Lattice constant c: calculated and measured

P-Cu2WS4
- measured: 5.255 Å (powder XRD)
- measured: 5.234 Å (powder, X-ray diffraction)
- calculated, PBE+D3(BJ): 5.065 Å

Ho2CF2 (P-3m1)
- measured: 6.32 Å (powder XRD)
- calculated, DFT-PBEsol: 6.379 Å

LuNi2B2C (I4/mmm)
- measured: 10.658 Å (298 K)
- calculated, DFT-HSE06: 10.38 Å
- calculated, AM05: 10.46 Å
- calculated, PBE0: 10.33 Å
- calculated, DFT-PBEsol: 10.47 Å
- calculated, DFT (LDA): 10.38 Å

hcp Sc
- measured: 5.273 Å (α, hcp)
- calculated, r2SCAN+D4: 5.316 Å
- calculated, DFT-HSE06: 5.34 Å
- calculated, PBE0: 5.337 Å
- calculated, DFT-r2SCAN: 5.195 Å
- calculated, DFT-PBEsol: 5.082 Å

Ba2Cu2CoO2S2 (I4/mmm)
- measured: 18.887 Å (298 K, time-of-flight neutron powder diffraction)
- calculated, DFT-PBEsol: 19.76 Å
- calculated, DFT-r2SCAN: 19.39 Å

matlockite-type BiOBr
- measured: 8.116 Å (tetragonal)
- measured: 8.105 Å (tetragonal)
- measured: 8.076 Å (tetragonal)
- calculated, DFT (LDA): 7.886 Å
- calculated, DFT-PBEsol: 8.304 Å
- calculated, DFT-PBE: 9.454 Å
- calculated, PBE0: 9.169 Å
- calculated, DFT-r2SCAN: 8.532 Å

In6ReO12 (R-3)
- measured: 8.933 Å (single crystal, single-crystal X-ray diffraction)
- calculated, DFT-r2SCAN: 8.927 Å

defect chalcopyrite HgGa2S4
- measured: 10.23 Å (tetragonal)
- measured: 10.299 Å
- measured: 10.2 Å
- calculated, DFT-PBE: 10.41 Å
- calculated, DFT (LDA): 10.14 Å
- calculated, DFT-PBEsol: 10.23 Å
- calculated, DFT-HSE06: 10.32 Å
- calculated, optB86b-vdW: 10.28 Å